Calculated properties

Formula	Space group	System	experimental value	Method	Remark	Result
L21 GdAu2In (1 1 0) surface	-	4.9 Å thick layer	-	HSE06	-	computed bandgap 0.00 eV
triclinic silver(II) sulfate	P-1	neutral interstitial oxygen, calculated in a cell of 36 atoms	-	HSE06	-	electronic density of states near the Fermi level (within about 0.4 eV) 0.246 states/eV per atom
monoclinic indium tantalate (0 0 1) surface	C2/m	19.9 Å thick layer	-	r2SCAN	-	E_vac − E_CBM 5.52 eV
monoclinic Ca2Pd3RhGe2P2	C2	-	-	PBEsol	-	atomic volume 17.2 A^3/atom
trigonal intermetallic MgAu2ZnAl (11-20) surface	P3m1	4.4 Å thick layer	-	PBEsol	-	work function 4.16 eV
rhombohedral Hf2Zr3C2N3	R3m	phosphorus-for-carbon substitution (next to 3 Hf and 3 Zr), 1 out of 8	-	r2SCAN	-	electronic density of states near the Fermi level (within about 0.4 eV) 0.241 states/eV per atom
Nb3B2	P4/mbm	(101) surface, 5.8 Å film	-	r2SCAN	-	mean nearest-neighbour distance 2.151 angstrom; separation of the film's two opposite outermost atomic planes 5.037 angstrom; separation of the closest pair of atoms 1.770 angstrom
cubic intermetallic MnRuCoGa (1 1 0) surface	F-43m	8.2 Å thick layer	-	r2SCAN	-	total magnetic moment per atom 1.23 μ_B/atom
orthorhombic intermetallic Mg2PtPd3	Cmmm	neutral boron interstitial, supercell size: 36 atoms, reference: pure elements	-	PBEsol	-	energy of formation 0.63 eV
triclinic Ag3Br2Cl2	P-1	-	-	r2SCAN	-	lattice parameter along the a axis 4.040 angstrom; lattice constant b 6.565 angstrom; unit-cell edge length c 6.730 angstrom; mass density 5.356 g cm⁻³; mean nearest-neighbour distance 2.609 angstrom; separation of the closest pair of atoms 2.575 angstrom
rhombohedral Sc8Si4TeSe3	R-3m	-	-	r2SCAN+SOC	doubtful: it includes the strain energy of another functional's geometry	alloy formation enthalpy from the R-3m parent compounds Sc2SiTe and Sc2SiSe 13.27 meV per atom
intermetallic RhCu4Al5	-	(110) film, ≈9-Å-thick layer, film plane {310} in the underlying cubic frame, outermost Cu exchanged for Ni	-	PBEsol	-	electronic density of states near the Fermi level (within about 0.2 eV) 0.442 states/eV per atom
trigonal SrSbAsO6 (11-20) surface	P312	7.7 Å thick layer	-	SCAN+rVV10	-	E_vac − E_CBM 4.60 eV
tetragonal barium nickel oxide (Ba3Ni2O6)	I4/mmm	(1 0 1) slab, 7.6 Å thick layer	-	r2SCAN	-	total magnetic moment per atom 0.36 μ_B/atom
NiAs-type AlP	P63/mmc	Si substituting for P, 6.25% Si	-	r2SCAN	-	electronic density of states near the Fermi level (within about 0.4 eV) 0.198 states/eV per atom
tetragonal lutetium cobalt germanide (LuCo2Ge2)	I4/mmm	(1 0 0) slab, 5.8 Å thick layer	-	PBEsol+DMFT	-	maximum dynamically screened moment of a d shell in the paramagnetic state 0.342 μ_B; highest instantaneous on-site magnetic moment of the d electrons 1.420 μ_B; quasiparticle mass enhancement factor m*/m_b 1.448
tetragonal intermetallic Ga2Sn2Bi	I4/mmm	-	-	PBEsol	-	lowest zone-center optical phonon frequency (negative if imaginary) 52.72 cm-1
cubic chromium silver zinc sulfide (Cr4AgZnS8)	F-43m	vanadium-for-chromium substitution, 25% V doping	-	PBEsol	-	lattice parameter along the a axis 9.945 angstrom; ⟨d⟩ from the doped site to its 6 NNs 2.375 angstrom; change in cell volume per atom 0.505 %
ScTaFe4	F-43m	neutral Fe-on-Sc antisite, 24-atom cell, from the pure elements	-	PET-OMat-S (machine-learned potential)	-	energy of formation 0.94 eV
trigonal Pt2Se3S	P-3m1	-	-	rev-vdW-DF2	-	E_form -0.40 eV/atom
monoclinic barium zirconium oxide (Ba2Zr3O8)	C2/m	(1 1 0) slab, 11.5 Å thick layer	-	HSE06	-	computed bandgap 4.96 eV
orthorhombic zinc diphosphide	Pna2_1	-	ZnP2 (P41212): smallest direct gap = 2.46 eV (optical spectra)	BEEF-vdW	-	computed direct gap E_g,dir 1.901 eV
Cr2TeO6	-	(001) film, about 9 Å thick	-	HSE12s	-	largest atomic spin magnetic moment 2.607 μ_B
K2AgBr5	I4mm	-	-	r2SCAN	-	atomic volume 33.3 A^3/atom
orthorhombic iridium diboride (0 0 1) surface	Pmmn	8.0 Å thick layer	-	HSE12s	doubtful: it includes the strain energy of another functional's geometry	specific surface energy 2.64 J/m²
tetragonal BeCdGeO4	I-4	indium-for-germanium substitution, 1 out of 5	-	r2SCAN	-	substitution energy 3.74 eV
tetragonal intermetallic YbPb	P4/mmm	-	volume = 28.72 Å³/atom (diffraction)	PBEsol	-	atomic volume 27.4 A^3/atom
orthorhombic intermetallic TaWMo (1 0 0) surface	Fmm2	7.9 Å thick layer	-	r2SCAN	-	work function 4.06 eV
orthorhombic zirconium niobium iron arsenide (ZrNbFe2As2)	Pmn2_1	-	-	r2SCAN	-	atomic volume 14.4 A^3/atom
cubic rubidium tungsten bromide (Rb2WBr6)	Fm-3m	(1 1 1) slab, 11.9 Å thick layer	-	PBEsol	-	specific surface energy 0.08 J/m²
AuAg4In	Cmmm	(010) surface, 12.5 Å film	-	r2SCAN+D3(BJ)+SOC	doubtful	work function 4.21 eV
Ca5Au4In	P4/mmm	(110) surface, 10.1 Å film	-	HSE12s	-	computed bandgap 0.00 eV